Computed values

## rhombohedral SnGe₈C [R3m]
GFN1-xTB (tight binding) results
volume per atom: 22.7 Å3/atom

## rhombohedral V₃Cr₃RhGa [R3]
PET-OMat-S (machine-learned potential) results
volume per atom: 12.9 Å3/atom

## TaNbS5 [P4/nmm]
PBEsol results
volume per atom: 25.0 Å3/atom

## CdAlPS [R3m]
PET-OMAD-S (machine-learned potential) results
volume per atom: 22.2 Å3/atom

## TiAl5TaCr2 [Cm]
PET-OMat-S (machine-learned potential) results
volume per atom: 14.9 Å3/atom

## TiPt3Au2 [Cmmm]
HSE06 results
volume per atom: 15.8 Å3/atom

## rhombohedral Ca₄PdS₆ [R-3c]
SevenNet-l3i5+D3(BJ) (machine-learned potential) results
volume per atom: 20.6 Å3/atom

## ZrSn3Se6Te2 [P3m1]
rev-vdW-DF2 results
volume per atom: 27.5 Å3/atom

## rhombohedral AgAlS₂ [R3m]
HSE06 results
volume per atom: 18.5 Å3/atom
experiment: AgAlS2 (P3m1): volume = 18.14 Å³/atom (diffraction)

## tetragonal Li₂CdGeTe₄ [I-42m]
GAM results
volume per atom: 33.9 Å3/atom

## TaTiCo3Cu [R3m], +2.4% uniaxial strain along [0001]
EAM (force field) results
volume per atom: 13.2 Å3/atom

## CrNi3As2 [Ibam]
PET-OMat-S (machine-learned potential) results
volume per atom: 12.9 Å3/atom

## triclinic Nb₉S₈ [P1]
r2SCAN results
volume per atom: 18.2 Å3/atom

## hexagonal La₃AuGa₅ [P-62m]
PET-OMat-S (machine-learned potential) results
volume per atom: 23.5 Å3/atom

## Mn2Pd3Ni [C2/m], -1.6% uniaxial strain along [010]
PET-OMat-S (machine-learned potential) results
volume per atom: 14.3 Å3/atom

## monoclinic Zn₂V₂Se₃S₃ [Pm]
MACE-MPA-0 (machine-learned potential) results
volume per atom: 20.9 Å3/atom